Computed values

formula & symmetry & case & theory & result & measured \\
\hline
zinc-blende mercury(II) selenide & - & at 6 GPa & DFT (PBEsol) & mean atomic volume 26.5 Å3/atom & HgSe (F-43m) at ambient pressure: volume = 28.07 Å³/atom (diffraction) \\
alpha-caesium chloride & - & - & DFT (PBE) & mean atomic volume 37.0 Å3/atom & volume = 34.84 Å³/atom (diffraction) \\
Hf2NbCN2 & #156 & - & DFT (r2SCAN) & DOS within ~0.2 eV of EF 0.281 states/eV per atom; modulus of rigidity (Hill average) 181.7 GPa; Young's modulus (Voigt–Reuss–Hill average) 446.1 GPa; elastic modulus C11 506.4 GPa; elastic modulus C12 138.5 GPa; elastic modulus C13 173.4 GPa & - \\
In2AlSbAs2 & #119 & - & DFT (PBEsol) & elastic modulus C44 33.32 GPa; Voigt-Reuss-Hill Poisson ratio ν_VRH 0.294; empirical Vickers hardness estimate 3.950 GPa; longitudinal acoustic velocity (polycrystalline average) 4.161 km/s; polycrystalline transverse sound velocity 2.248 km/s; Debye temperature derived from elastic moduli 245.3 K & - \\